- RbPbI2Br (space group Pmmm, #47): r2SCAN maximum first-shell bond length around lead 3.258 Å
- strontium lanthanum gallate (space group I4mm, #107), -0.75% equibiaxial strain in (110): PBE+D3 effective mass of electrons 0.69 mₑ
- MoSSe, nanosheet, ε_biax = -1.5% in plane: GFN1-xTB (tight binding) strain energy 4.562 meV/atom, mean in-plane stress (σxx + σyy)/2 (negative in compression) -1.577 N/m
- InGaPAs (space group P-4m2, #115), +1.5% equibiaxial strain in (001): GFN1-xTB (tight binding) atomic volume 25 Å³/atom
- rutile TiO2 (space group P42/mnm), +1% uniaxial strain along [001]: PBE (remark: without LO-TO splitting) highest phonon wavenumber at q = 0 (without LO–TO splitting) 768 cm^-1 [experimental value: unstrained TiO2 (rutile, P42/mnm): highest zone-centre phonon = 826 cm⁻¹ (Raman)]
- SnCdTeSe (space group C2): PET-OMAD-S (machine-learned potential) atomic volume 27 Å³/atom
- Al2AsSb (space group P3m1, #156): r2SCAN E_form -0.4 eV atom⁻¹
- barium lead titanium oxide (BaPbTi2O6) (space group P4/mmm, #123): AM05 atomic volume 12 Å³/atom
- tin diselenide, nanosheet: SevenNet-0+D3(BJ) (machine-learned potential) (remark: without LO-TO splitting) highest phonon wavenumber at q = 0 (without LO–TO splitting) 197 cm^-1
- Ti2VCN2 (space group Imm2, #44): PET-MAD-S 1.6 (machine-learned potential) K0 266 GPa
- ZrWN2 (space group P-3m1): PBE E_form -0.7 eV atom⁻¹
- molybdenum tungsten selenide (MoWSe4), nanosheet: LDA electron affinity 3.9 eV